Simulation summary

r²SCAN run on RhAl₃ (P6₃/mmc, hexagonal) finished: lattice constant a = 4.255 Å, lattice constant c = 7.743 Å, density = 5.028 g/cm³, mean distance to the nearest neighbour = 2.502 Å, shortest distance from Rh to another atom = 2.457 Å
GGA-PBEsol run on RbLaO₂ (R3̄m, rhombohedral) finished: lattice constant a = 3.711 Å, lattice constant c = 19.41 Å, density = 5.518 g/cm³, mean distance to the nearest neighbour = 2.576 Å [expt.: a = 3.739, c = 19.64 Å (diffraction)]
r²SCAN run on TiRuNi₂ (P4/mmm, tetragonal) finished: lattice constant a = 3.616 Å, lattice constant c = 3.760 Å, density = 8.997 g/cm³, mean distance to the nearest neighbour = 2.557 Å
r²SCAN run on Sr3CuAg2As3 (R32), at 4 GPa finished: lattice constant a = 7.498 Å, lattice constant c = 12.70 Å, density = 6.179 g/cm³, mean distance to the nearest neighbour = 2.697 Å, shortest distance from Ag to its first shell of neighbours = 2.566 Å, longest distance from Ag to its first shell of neighbours = 2.566 Å
r²SCAN run on Pd₃Cu₅ (Cmmm, orthorhombic), +0.8% strain applied along the [001] axis finished: lattice constant a = 6.917 Å, lattice constant b = 7.690 Å, lattice constant c = 3.871 Å, density = 10.28 g/cm³, mean distance to the nearest neighbour = 2.563 Å, shortest distance from Pd to its first shell of neighbours = 2.540 Å
r²SCAN run on YAP (yttrium orthoaluminate), +2.4% strain applied along the [100] axis finished: lattice constant a = 5.454 Å, lattice constant b = 7.327 Å, lattice constant c = 5.153 Å, density = 5.287 g/cm³, mean distance to the nearest neighbour = 1.974 Å, shortest distance from Y to its first shell of neighbours = 2.258 Å [expt.: YAlO3 (Pnma): a = 5.33, b = 7.37, c = 5.18 Å (on the paper's own axes); unstrained YAlO3 (Pnma): density 5.37 g/cm³ (298 K, Ce-activated)]
r²SCAN run on Rb₂K₂SeS (Pmn2₁, orthorhombic), ε_biax = -1% in the (010) plane finished: lattice constant a = 5.039 Å, lattice constant b = 8.468 Å, lattice constant c = 9.537 Å, density = 2.939 g/cm³, mean distance to the nearest neighbour = 3.254 Å, shortest distance from K to its first shell of neighbours = 3.147 Å
r²SCAN run on K₂CaIBr₃ (Cm, monoclinic), +1% strain applied along the [010] axis finished: lattice constant a = 13.77 Å, lattice constant b = 4.389 Å, lattice constant c = 9.339 Å, density = 3.259 g/cm³, mean distance to the nearest neighbour = 3.058 Å, shortest distance from I to its first shell of neighbours = 3.108 Å
r²SCAN run on ordered Mg₀.₅Zn₀.₅O (P4/mmm, tetragonal), -0.5% strain applied along the [110] axis finished: lattice constant a = 2.996 Å, lattice constant c = 4.241 Å, density = 5.310 g/cm³, mean distance to the nearest neighbour = 2.111 Å, shortest distance from O to its first shell of neighbours = 2.111 Å, longest distance from O to its first shell of neighbours = 2.125 Å
r²SCAN run on In2Ga4AlP7 (Imm2), -1% uniaxial strain along [100] finished: lattice constant a = 3.900 Å, lattice constant b = 3.943 Å, lattice constant c = 39.44 Å, density = 4.120 g/cm³, mean distance to the nearest neighbour = 2.401 Å, shortest distance from Ga to its first shell of neighbours = 2.365 Å
r²SCAN run on AuAlS2 (R-3m) finished: lattice constant a = 3.541 Å, lattice constant c = 21.43 Å, density = 6.169 g/cm³, mean distance to the nearest neighbour = 2.327 Å, mean distance from Al to its 6 nearest neighbours = 2.407 Å
r²SCAN run on CsK3AuCl3 (Pm-3m), +1.5% biaxial strain in the (111) plane finished: lattice constant a = 6.656 Å, density = 3.120 g/cm³, mean distance to the nearest neighbour = 3.328 Å, shortest distance from Cl to its first shell of neighbours = 3.328 Å, longest distance from Cl to its first shell of neighbours = 3.328 Å, strain normal to the (111) plane = -1.811 %
r²SCAN run on RbNa2TaSe4 (I-42m), at 8 GPa finished: lattice constant a = 7.169 Å, lattice constant c = 7.773 Å, density = 5.223 g/cm³, mean distance to the nearest neighbour = 2.564 Å, shortest distance from Na to its first shell of neighbours = 2.678 Å, longest distance from Na to its first shell of neighbours = 2.678 Å
r2SCAN+D3(BJ) run on C₄N₆ (Cmce, orthorhombic), at p = 2 GPa finished: lattice constant a = 6.061 Å, lattice constant b = 8.448 Å, lattice constant c = 9.391 Å, density = 1.825 g/cm³, mean distance to the nearest neighbour = 1.249 Å, shortest distance from C to its first shell of neighbours = 1.149 Å [expt.: C4N6 (Cmce): a = 6.675, b = 9.034, c = 9.428 Å (150 K, diffraction, on the paper's own axes)]
HSE06 run on SnZrCl6 (R-3), -0.8% uniaxial strain along [0001] finished: lattice constant a = 6.691 Å, lattice constant c = 18.08 Å, density = 3.004 g/cm³, mean distance to the nearest neighbour = 2.520 Å, shortest distance from Zr to its first shell of neighbours = 2.472 Å, longest distance from Zr to its first shell of neighbours = 2.472 Å
r²SCAN run on Mg2HgZn2Te5 (I-4m2), at 1.5 GPa finished: lattice constant a = 4.428 Å, lattice constant c = 31.54 Å, density = 5.467 g/cm³, mean distance to the nearest neighbour = 2.692 Å, mean distance from the Te site to its 4 nearest neighbours = 2.720 Å
r²SCAN run on Al₃GaC₂O₂ (Fmm2, orthorhombic), +1.6% strain applied along the [010] axis finished: lattice constant a = 6.560 Å, lattice constant b = 6.733 Å, lattice constant c = 8.325 Å, density = 3.734 g/cm³, mean distance to the nearest neighbour = 1.914 Å, shortest distance from Ga to its first shell of neighbours = 1.906 Å
r²SCAN run on BaCaMgTe₃ (Cmcm, orthorhombic) finished: lattice constant a = 4.623 Å, lattice constant b = 15.33 Å, lattice constant c = 11.85 Å, density = 4.625 g/cm³, mean distance to the nearest neighbour = 2.973 Å
r²SCAN run on Sn₅GeSi₃C (Cm, monoclinic) finished: lattice constant a = 21.48 Å, lattice constant b = 4.123 Å, lattice constant c = 5.841 Å, density = 5.082 g/cm³, mean distance to the nearest neighbour = 2.399 Å, β of the conventional cell = 105.6 °
r²SCAN run on zinc-blende ZnS, ε_biax = -0.5% in the (111) plane finished: lattice constant a = 5.375 Å, density = 4.169 g/cm³, mean distance to the nearest neighbour = 2.326 Å, shortest distance from S to its first shell of neighbours = 2.326 Å, longest distance from S to its first shell of neighbours = 2.330 Å, strain normal to the (111) plane = 0.324 % [expt.: unstrained ZnS (α, cubic, F-43m): density 4.09 g/cm³ (293 K); unstrained ZnS (β, F-43m): a = 5.42 Å]
r2SCAN+rVV10 run on MgGeS₂ (P6₃mc, hexagonal) finished: lattice constant a = 3.834 Å, lattice constant c = 14.21 Å, density = 2.958 g/cm³, mean distance to the nearest neighbour = 2.461 Å
GGA-PBEsol run on SnGe₆S₃Te₄ (Cm, monoclinic) finished: lattice constant a = 7.188 Å, lattice constant b = 27.22 Å, lattice constant c = 4.215 Å, density = 5.706 g/cm³, mean distance to the nearest neighbour = 2.579 Å, β of the conventional cell = 125.0 °
GGA-PBEsol run on CeCuGe (P63/mmc) finished: lattice constant a = 4.200 Å, density = 7.789 g/cm³, mean distance to the nearest neighbour = 2.649 Å, shortest distance from Ce to its first shell of neighbours = 3.098 Å, longest distance from Ce to its first shell of neighbours = 3.098 Å [expt.: a = 4.299, c = 7.952 Å (polycrystal, powder X-ray diffraction)]
r²SCAN run on η-AuSn4 (Ccce), +1.6% uniaxial strain along [100] finished: lattice constant a = 6.594 Å, lattice constant b = 11.91 Å, lattice constant c = 6.523 Å, density = 8.714 g/cm³, mean distance to the nearest neighbour = 2.898 Å, shortest distance from Sn to its first shell of neighbours = 2.898 Å [expt.: AuSn4 (Ccce): a = 6.547, b = 11.757, c = 6.496 Å (X-ray diffraction, on the paper's own axes); unstrained AuSn4 (η, PtSn4 type, Aea2): density 9.2 g/cm³]
r²SCAN run on AuI (gold(I) iodide) (F4̄3m, cubic) finished: lattice constant a = 6.462 Å, density = 7.973 g/cm³, mean distance to the nearest neighbour = 2.798 Å, mean distance from Au to its 4 nearest neighbours = 2.798 Å [expt.: AuI (tetragonal, P42/ncm): density 8.25 g/cm³]
r²SCAN run on Al₂BP₂As (I4̄m2, tetragonal) finished: lattice constant a = 3.654 Å, lattice constant c = 16.24 Å, density = 3.087 g/cm³, mean distance to the nearest neighbour = 2.236 Å, shortest distance from Al to its first shell of neighbours = 2.337 Å, longest distance from Al to its first shell of neighbours = 2.381 Å
r²SCAN run on cuprite cuprous oxide finished: lattice constant a = 4.246 Å, density = 6.208 g/cm³, mean distance to the nearest neighbour = 1.839 Å, shortest distance from Cu to its first shell of neighbours = 1.839 Å, longest distance from Cu to its first shell of neighbours = 1.839 Å [expt.: a = 4.27 Å (cuprite, 299 K), density 6 g/cm³ (cubic)]
r²SCAN run on tetragonal zircon bismuth vanadate, +3% strain applied along the [001] axis finished: lattice constant a = 7.234 Å, lattice constant c = 6.647 Å, density = 6.184 g/cm³, mean distance to the nearest neighbour = 1.829 Å, shortest distance from Bi to its first shell of neighbours = 2.365 Å, longest distance from Bi to its first shell of neighbours = 2.577 Å [expt.: unstrained BiVO4 (dreyerite, I41/amd): density 6.25 g/cm³ (X-ray); unstrained BiVO4 (dreyerite, zircon type, I41/amd): a = 7.303, c = 6.458 Å]
r²SCAN run on orthorhombic copper zinc silicon sulfide, +0.75% strain applied along the [001] axis finished: lattice constant a = 7.299 Å, lattice constant b = 6.398 Å, lattice constant c = 6.161 Å, density = 4.026 g/cm³, mean distance to the nearest neighbour = 2.202 Å, shortest distance from Zn to its first shell of neighbours = 2.322 Å [expt.: Cu2ZnSiS4 (Pmn21): a = 7.437, b = 6.4, c = 6.139 Å (single crystal, 296 K, single-crystal X-ray diffraction, on the paper's own axes); unstrained Cu2ZnSiS4 (orthorhombic wurtz-stannite, Pmn21): density 3.94 g/cm³ (observed)]
HSE06 run on Mg2Cd3Se3Te2 (R3m) finished: lattice constant a = 4.423 Å, lattice constant c = 54.02 Å, density = 4.779 g/cm³, mean distance to the nearest neighbour = 2.662 Å, shortest distance from Te to its first shell of neighbours = 2.751 Å, longest distance from Te to its first shell of neighbours = 2.831 Å
r²SCAN run on Sc₂Ir₃Zn (P3̄m1, trigonal) finished: lattice constant a = 4.458 Å, lattice constant c = 5.397 Å, density = 13.09 g/cm³, mean distance to the nearest neighbour = 2.664 Å
r²SCAN run on Al₃PSb₂ (I4̄m2, tetragonal), ε_biax = +0.5% in the (110) plane finished: lattice constant a = 4.204 Å, lattice constant c = 17.91 Å, density = 3.731 g/cm³, mean distance to the nearest neighbour = 2.549 Å, shortest distance from Al to its first shell of neighbours = 2.457 Å, longest distance from Al to its first shell of neighbours = 2.643 Å